Computed values

Calculations on Hg2Mn2STe3 (space group Pmmm) with optB88-vdW yield a density of states within about 0.2 eV of the Fermi energy of 0.409 states/eV per atom, a spin polarization around the Fermi energy of 26.76 % and a maximum site-projected spin moment of 4.297 μB.

Calculations on IrCo5 (space group C2/m) with DFT-PBEsol yield a density of states within about 0.2 eV of the Fermi energy of 1.395 states/eV per atom, a spin polarization around the Fermi energy of -35.10 % and a maximum site-projected spin moment of 1.750 μB.

Calculations on Nb (space group Im-3m) with TM yield a density of states within about 0.2 eV of the Fermi energy of 1.534 states/eV per atom and a Fermi-surface average of vF of 5.550 10⁵ m/s.

With DFT-PBEsol, we obtain for CsCuF4 (space group P4/mmm) a density of states within about 0.2 eV of the Fermi energy of 0.247 states/eV per atom.

With PBEsol+SOC, we obtain for CoNi2Pd (space group P4/mmm) (-1% biaxial strain in the (001) plane) a density of states within about 0.2 eV of the Fermi energy of 1.106 states/eV per atom, a maximum site-projected spin moment of 1.751 μB and a largest single-atom μ_orb (magnitude) of 0.078 μB.

With HISS, we obtain for CrPt4Ni3 (space group I4/mmm) (-1.2% uniaxial strain along [001]) a density of states within about 0.2 eV of the Fermi energy of 0.290 states/eV per atom, a spin polarization around the Fermi energy of -42.98 % and a maximum site-projected spin moment of 3.108 μB.

Calculations on LaAgO3 (space group Pm-3m) with MS-PBEl yield a density of states within about 0.2 eV of the Fermi energy of 0.172 states/eV per atom.

Calculations on SrCoCuGa2 (space group P4/mmm) with DFT-PBEsol yield a density of states within about 0.2 eV of the Fermi energy of 0.432 states/eV per atom.

With DFT-r2SCAN, we obtain for ZrMnGe (space group P-62m) (up-up-down magnetic order) a density of states within about 0.2 eV of the Fermi energy of 0.816 states/eV per atom, a spin polarization around the Fermi energy of 4.08 % and a maximum site-projected spin moment of 3.390 μB.

Calculations on Ag8Ni (space group I4/mmm) (+3% biaxial strain in the (001) plane, other dimensions held) with MVS (remark: doubtful) yield a density of states within about 0.2 eV of the Fermi energy of 0.336 states/eV per atom.

Calculations on Sc3Rh2Pt (space group P4/mmm) ((001) in-plane biaxial strain of -3%) with r2SCAN+SOC (remark: doubtful: the k-mesh, or the interpolation on it, may be too coarse) yield a density of states within about 0.2 eV of the Fermi energy of 0.380 states/eV per atom, a strain energy Es of 22.22 meV per atom and a mean in-plane stress σ∥ (positive = tensile) of -5.133 GPa.

With r2SCAN+rVV10, we obtain for Ti5Pt4Au (space group P4/mmm) a density of states within about 0.2 eV of the Fermi energy of 1.067 states/eV per atom.

With SOGGA, we obtain for FePdNi3 (space group Cmcm) a density of states within about 0.2 eV of the Fermi energy of 0.948 states/eV per atom, a spin polarization around the Fermi energy of -64.13 % and a maximum site-projected spin moment of 2.876 μB.

Calculations on HfZrIr6B (space group F-43m) with DFT-PBEsol yield a density of states within about 0.2 eV of the Fermi energy of 0.378 states/eV per atom.

Calculations on CoNi2Li (space group P4/mmm) (using the CoNi2Zn cell parameters) with PBEsol+SOC yield a density of states within about 0.2 eV of the Fermi energy of 0.795 states/eV per atom, a maximum site-projected spin moment of 1.636 μB and a largest single-atom μ_orb (magnitude) of 0.075 μB.

Calculations on WNi (space group Pmma) with BLYP yield a density of states within about 0.2 eV of the Fermi energy of 0.821 states/eV per atom and a Fermi-surface average of vF of 3.667 10⁵ m/s.

With HISS, we obtain for Ta3Ti2W3 (space group Immm) (uniaxial strain ε = +1.6% along [001]) a density of states within about 0.2 eV of the Fermi energy of 0.646 states/eV per atom, a strain energy Es of 2.716 meV per atom and an axial stress under uniaxial loading (tensile positive) of 2.807 GPa.

With DFT-PBEsol, we obtain for TaCo2Al5 (space group I4/mmm) (at 3 gigapascals) a density of states within about 0.2 eV of the Fermi energy of 0.201 states/eV per atom.

With DFT-r2SCAN, we obtain for Rh5Co (space group P-3m1) a density of states within about 0.2 eV of the Fermi energy of 1.159 states/eV per atom, a spin polarization around the Fermi energy of -12.96 % and a maximum site-projected spin moment of 2.127 μB.

With DFT-PBEsol, we obtain for TiC (space group P63/mmc) a density of states within about 0.2 eV of the Fermi energy of 0.259 states/eV per atom, a Fermi-surface average of vF of 4.332 10⁵ m/s, a modulus of rigidity (Hill average) of 144.5 GPa, a Young's modulus (Voigt–Reuss–Hill average) of 361.9 GPa, an E − E_rocksalt of 462.5 meV per atom and a Poisson's ratio (Hill) of 0.252. Experimentally, TiC (Fm-3m) has a shear modulus of 182 GPa (isotropic average of measured elastic constants) and a Poisson's ratio of 0.19 (bulk value). Experimentally, TiC (fcc, Fm-3m) has a Young's modulus of 470 GPa.

With SG4, we obtain for epsilon-Ti2N (space group P42/mnm) (-1.2% biaxial strain in the (100) plane) a density of states within about 0.2 eV of the Fermi energy of 0.469 states/eV per atom, a strain energy Es of 3.840 meV per atom and a mean in-plane stress σ∥ (positive = tensile) of -4.068 GPa.

Calculations on LiAg3 (space group Pm-3m) (using the PtAg3 cell parameters) with DFT-r2SCAN yield a density of states within about 0.2 eV of the Fermi energy of 0.277 states/eV per atom, a Fermi-surface average of vF of 10.16 10⁵ m/s, a modulus of rigidity (Hill average) of 25.50 GPa, a Young's modulus (Voigt–Reuss–Hill average) of 68.57 GPa, a C11 of 92.53 GPa and a C12 of 64.09 GPa.

Calculations on HfN (space group F-43m) with revTPSS yield a density of states within about 0.2 eV of the Fermi energy of 0.319 states/eV per atom and a relative total energy (P63/mmc phase taken as zero) of 381.5 meV per atom.

With DFT-PBEsol, we obtain for YMn2P2 (space group I4/mmm) a density of states within about 0.2 eV of the Fermi energy of 0.770 states/eV per atom, a spin polarization around the Fermi energy of -34.47 %, a maximum site-projected spin moment of 0.732 μB, a magnetocrystalline anisotropy K per atom (K > 0 for an easy axis) of 0.002 meV per atom, a MAE density (easy axis if positive) of 0.022 MJ/m³ and a μ_orb of the most magnetic element of 0.005 μB.